| crystal | space group | case | functional | remark | result | measured |
|---|---|---|---|---|---|---|
| ordered Hf₀.₅Zr₁.₅AlC | No. 156 | neutral C interstitial (Cᵢ), 32-atom cell | DFT (r2SCAN) | - | largest displacement magnitude among host-lattice atoms 0.132 Å | - |
| wurtzite-derived Zn₃WN₄ | - | Mo at the W position (Mo(W)), 1 in 4 | DFT (r2SCAN) | - | calculated width of the largest electronic gap close to EF 2.728 eV; calculated occupied-unoccupied gap 2.728 eV | undoped Zn3WN4 (Pmn21): band gap = 4.0 eV (powder, diffuse reflectance) |
| AuAg₆In₂ | No. 12 | - | DFT (r2SCAN) | - | density of electronic states g(E) within roughly 0.4 eV on either side of the Fermi level 0.269 states/eV per atom; Hill shear modulus 24.63 GPa; Young's modulus (Voigt–Reuss–Hill average) 68.12 GPa; Hill-averaged Poisson ratio 0.383; isotropic aggregate VP 3.460 km s⁻¹; transverse sound velocity vt of the polycrystalline aggregate 1.506 km s⁻¹ | - |
| Fe₂Pt₉Zn | No. 123 | - | r²SCAN+rVV10 | - | density of electronic states g(E) within roughly 0.4 eV on either side of the Fermi level 0.679 states/eV per atom; spin polarization near the Fermi level -3.14 %; maximum site-projected spin moment 3.588 μB | - |
| Ru₂Si | No. 62 | Li at the Si position (Li(Si)), 1 in 8 | DFT (LDA) | doubtful: it includes the strain energy of another functional's geometry | ΔE_sub 2.62 eV | - |
| Pt₃NiS₈ | No. 166 | - | r²SCAN+D3(BJ) | - | calculated energy gap 0.27 eV | - |
| MnRh2Al | Fm-3m | (110) surface, 8.4 Å film | DFT (r2SCAN) | - | vacuum work function 4.64 eV | - |
| Sr₂YCu₃O₆ | No. 123 | - | MACE-MPA-0 (machine-learned potential) | - | second-order elastic constant C44 8.37 GPa; Hill-averaged Poisson ratio 0.363; isotropic aggregate VP 5.016 km s⁻¹; transverse sound velocity vt of the polycrystalline aggregate 2.328 km s⁻¹; elastic Debye temperature θD 321.9 K | - |
| Ba₂ScP₂ | No. 15 | neutral vacant P site (Va(P)), 30-atom cell | DFT (r2SCAN) | - | density of electronic states g(E) within roughly 0.4 eV on either side of the Fermi level 0.688 states/eV per atom | - |
| (10-11)-oriented Ni₂CuSn₄ surface | No. 166 | 10.7 Å film | PET-MAD-S 1.6 (machine-learned potential) | - | γ_surf 0.94 J m⁻² | - |
| BaCu₂Si | No. 59 | neutral Si interstitial (Siᵢ), 32-atom cell, from the pure elements | PET-MAD-S 1.6 (machine-learned potential) | - | defect formation energy 0.70 eV | - |
| Mg₂NiO₃ | No. 164 | - | PBEsol+U | - | maximum site-projected spin moment 1.769 μB | - |
| HfMn₂ | No. 194 | - | hybrid DFT (HSE06) | - | calculated energy gap 0.00 eV | - |
| Li₂SrAsH | No. 63 | neutral vacant Sr site (Va(Sr)), 40-atom cell | MS-B86bl | doubtful: the moment doesn't fit the electron count, so bands are partly filled on this k-mesh | net μ_spin per cell 0.713 μB; maximum site-projected spin moment 0.054 μB | - |
| Cr | Im-3m | neutral Cr interstitial, 32-atom cell | DFT (r2SCAN) | - | density of electronic states g(E) within roughly 0.4 eV on either side of the Fermi level 0.731 states/eV per atom | - |
| Ba₃Cu₃Si₂ | No. 166 | neutral vacant Si site (Va(Si)), 32-atom cell, from the pure elements | PET-OMat-S (machine-learned potential) | - | defect formation energy 1.72 eV | - |